Calculated properties

DFT-PBEsol predicts that O8 Ru1 Ti1 W2 (space group P2/m, #10) (+2% biaxial strain in the (001) plane) has a volume of 10.9 A^3/atom.
rev-vdW-DF2 predicts that iron selenide (FeSe) (space group F-43m, #216) (remark: not the ground state) has a volume of 18.1 A^3/atom. In the lab, FeSe (P4/nmm) shows a volume of 19.68 Å³/atom (293 K, diffraction).